| Formula | Space group | Case | Theory | Remark | Result | expt. |
|---|---|---|---|---|---|---|
| SnSiO4 | Cmmm, no. 65 | +2% (001) biaxial strain | GGA-PBEsol | - | volume 10.2 Å^3/atom | - |
| FeNi2Nb4As8 | P-4m2, no. 115 | - | GGA-PBE | - | max. atomic spin moment ms 1.180 μ_B | - |
| Sn4Ge4Se7Te | Pm, no. 6 | under uniaxial strain of +3% in the [100] direction | rVV10 | - | strain energy Es 1.422 meV/atom; uniaxial stress (tension positive) 0.538 GPa | - |
| Cu6ZnGe | P-6m2, no. 187 | +1.6% (0001) biaxial strain | PET-OMAD-S (machine-learned potential) | - | volume 12.2 Å^3/atom | - |
| MnPtAgPb | F-43m | - | MACE-MPA-0 (machine-learned potential) | - | bulk elastic modulus 96 GPa | - |
| InGaPSb | Pmm2 | - | r²SCAN | - | volume 27.2 Å^3/atom | - |
| GaAl6PAs6 | Cm, no. 8 | - | GGA-PBEsol | doubtful | conduction-band effective mass 0.32 m₀ | - |
| MgCd2ZnTe4 | Pm, no. 6 | at p = 1.5 GPa | PBE0@PBE | - | calculated minimum direct band gap 2.576 eV | - |
| MnCo2Ni | P4mm | - | GGA-PBE | doubtful | net magnetization 1.25 μB per atom | - |
| Sb | P4/mmm | - | GGA-PBEsol | - | DOS within ~0.4 eV of EF 0.508 states/eV per atom | - |
| B2 CsI | - | at p = 2 GPa | GGA-PBE | - | orientationally averaged effective hole mass (harmonic average) 0.825 m₀ | - |
| Pb3Zn3TeS2Se3 | P31m | - | PET-OMat-S (machine-learned potential) | - | lowest optical phonon frequency at Γ (imaginary shown as negative) 25.79 cm-1 | - |
| SiGe5N8 | Pm, no. 6 | +1.5% (001) biaxial strain | PET-MAD-S 1.6+D3(BJ) (machine-learned potential) | - | volume 12.1 Å^3/atom | - |
| Cu2SSe | P3m1 | at 20 GPa | GGA-PBE | - | calculated electronic band gap 0.00 eV | - |
| Fe2CoCu | P2/m | - | CHGNet 0.3.0 (machine-learned potential) | - | volume 11.5 Å^3/atom | - |
| Sc3TaO7 | C222_1, no. 20 | +1% (001) biaxial strain | GGA-PBE | - | conduction-band effective mass 1.58 m₀ | - |
| TaVS5 | Pm, no. 6 | at p = 9 GPa | r²SCAN | - | DOS within ~0.2 eV of EF 0.464 states/eV per atom | - |
| YIn3Al2N6 | Cm, no. 8 | - | GGA-PBE | - | calculated electronic band gap 0.87 eV | - |
| CsCl-type MgLi | - | - | GGA-PBE | - | ρ 1.285 g/cm3; average nearest-neighbour interatomic distance 2.971 Å; unit-cell edge length a 3.431 Å; Li-site bond length averaged over the 8 nearest neighbours 2.971 Å | - |
| CaTi4Se8 | R-3m | - | GGA-PBE | - | E_form -1.28 eV per atom | - |
| Ge7Si9 | Pm, no. 6 | -2.4% (010) biaxial strain | PET-OMat-S (machine-learned potential) | - | volume 21.0 Å^3/atom | - |
| ScPbPI2 | P-6m2, no. 187 | - | LDA | - | conduction-band effective mass 0.81 m₀ | - |
| TiFePt2Ni4 | Pmmm, no. 47 | - | PET-OMat-S (machine-learned potential) | - | bulk elastic modulus 195 GPa | - |
| SiO2 | P6_222, no. 180 | -1% (0001) biaxial strain | HSE06@PBE | - | calculated electronic band gap 7.46 eV | unstrained SiO2 (quartz, P3121): band gap 9.0 eV (approximate) |
| ZnFeO2 | P4/mmm, no. 123 | - | r²SCAN | - | net magnetization 1.01 μB per atom | - |
| AgAu4Sn | P-6m2, no. 187 | - | BLYP | - | calculated electronic band gap 0.00 eV | - |
| HfTiNi2Si4 | Pm | -2% uniaxial strain along [100] | GGA-PBE | - | volume 14.3 Å^3/atom | - |
| HfZr2S6 | P-3m1, no. 164 | - | r²SCAN+D3(BJ) | - | E_form -1.88 eV per atom | - |
| Fe2TiO5 | Cmcm | +3% biaxial strain in the (100) plane | GGA-PBEsol | - | longest Ti bond length in the first coordination shell 2.134 Å; perpendicular strain ε⊥ along the (100) normal -3.014 % | - |
| BiPb2TaO6 | Pmm2, no. 25 | - | MACE-MPA-0 (machine-learned potential) | - | E_form -1.86 eV per atom | - |
| rock salt LaP | - | +1.2% (001) biaxial strain | r²SCAN | - | volume 28.6 Å^3/atom | unstrained LaP (Fm-3m): volume 27.34 Å³/atom (diffraction) |
| LaIr3GeSi | P6/mmm, no. 191 | - | GGA-PBEsol | - | E_form -0.82 eV per atom | - |